## CuAl4 (space group C2/m)
EAM (force field) results
shear modulus (Hill average): 58.45 GPa
Young's modulus (Hill average): 154.3 GPa
Poisson's ratio (Hill average): 0.320
longitudinal speed of sound in a polycrystal: 7.465 km/s
transverse speed of sound in a polycrystal: 3.842 km/s
elastic Debye temperature: 526.7 K

## Li4H3ZnN3 (space group Imm2, #44)
GGA-PBE results
shear modulus (Hill average): 44.13 GPa
Young's modulus (Hill average): 104.8 GPa

## Cu (space group Fm-3m)
PET-OMat-S (machine-learned potential) results
shear modulus (Hill average): 48.93 GPa
Young's modulus (Hill average): 132.0 GPa
elastic constant C11: 177.9 GPa
elastic constant C12: 128.9 GPa
elastic constant C44: 77.52 GPa
Poisson's ratio (Hill average): 0.349
experiment: shear modulus = 48.3 GPa (293 K, 99.9% purity), Young's modulus = 130 GPa (fcc), C11 = 176 GPa (fcc), C12 = 122.1 GPa (fcc), C44 = 75.4 GPa (at room temperature, by averaging published measurements, on single crystals), Poisson's ratio = 0.34 (isotropic)

## Ti4Co3IrSb4 (space group P-43m, #215)
PET-OMat-S (machine-learned potential) results
shear modulus (Hill average): 69.83 GPa
Young's modulus (Hill average): 178.3 GPa
highest zone-centre vibration of the computed cell: 298.1 cm⁻¹
energy of mixing from TiCoSb and TiIrSb in the F-43m structure: 12.77 meV/atom
Poisson's ratio (Hill average): 0.277
longitudinal speed of sound in a polycrystal: 5.263 km/s